Simulation summary

Crystal & Space group & System & Method & Remark & Result & observed \\
\hline
K$_{6}$ZnCdH$_{10}$ & I$\bar{4}$2m & -2% isotropic strain within the (001) plane & r²SCAN & - & lattice constant a 7.377 Å; lattice constant c 11.57 Å; density 2.228 g/cm³; mean distance to the nearest neighbour 2.165 Å; shortest distance from H to its first shell of neighbours 1.650 Å; longest distance from H to its first shell of neighbours 2.892 Å & - \\
AuAg6 & R-3m & at 10 GPa & LDA & - & calculated band gap 0.00 eV & - \\
Sr$_{2}$Ni$_{2}$Al & Immm & - & r²SCAN & - & density of states within about 0.2 eV of the Fermi level 0.466 states/eV per atom & - \\
Ti$_{5}$Mo$_{4}$Ni & P4/mmm & - & MACE-MPA-0 (machine-learned potential) & - & bulk modulus 130 GPa & - \\
C$_{34}$H$_{28}$N$_{4}$ & C2/m & pressurized to 3 GPa & r2SCAN+D3(BJ)-ATM & - & volume 8.3 Å³ per atom & C34H28N4 (C2/m) at ambient pressure: volume = 10.25 Å³/atom (296 K, diffraction) \\
Bi2S3O10 & C2/c & - & r²SCAN & - & density 5.382 g/cm³; mean distance to the nearest neighbour 1.614 Å; lattice constant a 15.83 Å; lattice constant b 7.296 Å; lattice constant c 7.921 Å; β of the conventional cell 114.5 ° & - \\
ordered Cd$_{0.2}$Zn$_{0.8}$O & I4/mmm & - & r²SCAN & - & volume 10.6 Å³ per atom & - \\
C7H4Cl2O & P21 & - & rVV10 & - & volume 12.1 Å³ per atom & volume = 12.56 Å³/atom (120 K, diffraction) \\
ordered TiSe$_{1.5}$Te$_{0.5}$ & P$\bar{6}$m2 & +2.4% uniaxial deformation along [0001] & HSE06+D3(BJ) & - & calculated band gap 0.00 eV & - \\
BaSnTi$_{2}$O$_{6}$ & Cm & - & HSEsol & - & calculated smallest direct gap 3.036 eV & - \\
NaBa$_{2}$Sr$_{2}$B$_{3}$N$_{6}$ & Fmmm & using the NaSr$_{2}$Pb$_{2}$B$_{3}$N$_{6}$ cell parameters & AM05 & - & hole mass (harmonic mean over directions) 0.722 m_e & - \\
Ru3Ir2NiAl2 & P4/mmm & - & HSE06 & - & calculated band gap 0.00 eV & - \\
AmCl$_{3}$ & P6$_{3}$/m & - & MS0 & - & largest spin moment on one atom 6.102 μB & - \\
Al$_{6}$P$_{4}$SbAs & C222 & - & PET-OMAD-S (machine-learned potential) & - & formation energy -0.44 eV per atom & - \\
Xe & P6$_{3}$/mmc & - & PET-MAD-S 1.6+D3(BJ) (machine-learned potential) & - & elastic constant C44 2.18 GPa; Poisson's ratio (Hill average) 0.241 & - \\
C$_{18}$H$_{16}$N$_{4}$O$_{2}$ & P$\bar{1}$ & pressurized to 2 GPa & GLLB-SC & - & hole mass (harmonic mean over directions) 3.740 m_e & - \\
Fe$_{2}$Pd$_{7}$ & Fmmm & ferromagnetically ordered & r²SCAN & - & density of states within about 0.4 eV of the Fermi level 0.681 states/eV per atom; spin polarisation near the Fermi level -50.98 %; largest spin moment on one atom 3.430 μB & - \\
MgAlInHfO6 & R3 & - & MACE-MPA-0 (machine-learned potential) & - & elastic constant C44 69.29 GPa; Poisson's ratio (Hill average) 0.296; longitudinal speed of sound in a polycrystal 6.508 km/s; transverse speed of sound in a polycrystal 3.501 km/s; elastic Debye temperature 518.1 K & - \\
ScTiP2 & P4/mmm & - & TPSS & - & calculated band gap 0.00 eV & - \\
C5H10N10S2 & P-1 & - & r2SCAN+D3(BJ) & without LO-TO splitting & highest zone-center phonon 3156 cm⁻¹ & - \\
FeTa2Ga2 & P4/mbm & - & r²SCAN & - & formation energy -0.12 eV per atom & - \\
In$_{3}$Al$_{3}$As$_{5}$Sb & P3m1 & using the In$_{3}$Al$_{3}$P$_{5}$Sb cell parameters & r²SCAN & - & onset of strong absorption (10 per μm) 2.549 eV; reflectance at 589 nm 32.16 %; refractive index at 589 nm 3.607; extinction coefficient at 589 nm 0.210; refractive index at 193 nm 1.360; extinction coefficient at 193 nm 2.722 & - \\
MgCdZn4O6 & P3m1 & - & PBE0-1/3 & - & calculated smallest direct gap 3.222 eV & - \\
Sr3Al3Ge2NbO14 & P321 & - & HSE06 & - & density 4.413 g/cm³; mean distance to the nearest neighbour 1.862 Å; lattice constant a 8.330 Å; lattice constant c 5.046 Å; mean distance from the Al site to its 4 nearest neighbours 1.774 Å & - \\